compound; space group; case; functional; remark; result; expt.
Sc3 Se1 Te2; Immm, No. 71; -; DFT (PBEsol); without LO-TO splitting; top optical phonon 277 cm⁻¹; -
Mg2 Ni1; I4/mcm, No. 140; -; r2SCAN meta-GGA; -; volume 16.8 Å³ per atom; Mg2 Ni1 (P6222): volume = 17.25 Å³/atom (diffraction)
Cs2 Rb6 Se3 Te1; Fmm2, No. 42; -; r2SCAN meta-GGA; -; mean electron mass 0.33 electron masses; -
Al1 Ga2 In1 Sb4; I-4, No. 82; under uniaxial strain of +3% in the [110] direction; HSE06 hybrid DFT; -; volume 30.9 Å³ per atom; -
MoSnS4; I-4; -; GW (G0W0@HSE06); doubtful; calculated band gap 0.59 eV; -
Cd3ZnTe3S; Pmm2; -; DFT (PBEsol); without LO-TO splitting; top optical phonon 256 cm⁻¹; -
As2 Mg2 Zn1; P3m1, No. 156; -; r2SCAN meta-GGA; -; energy of formation -0.61 eV per atom; -
Ag1 Ca1 La1 Zn1; P4mm, No. 99; -; PET-OMat-S (machine-learned potential); -; bulk modulus 37 GPa; -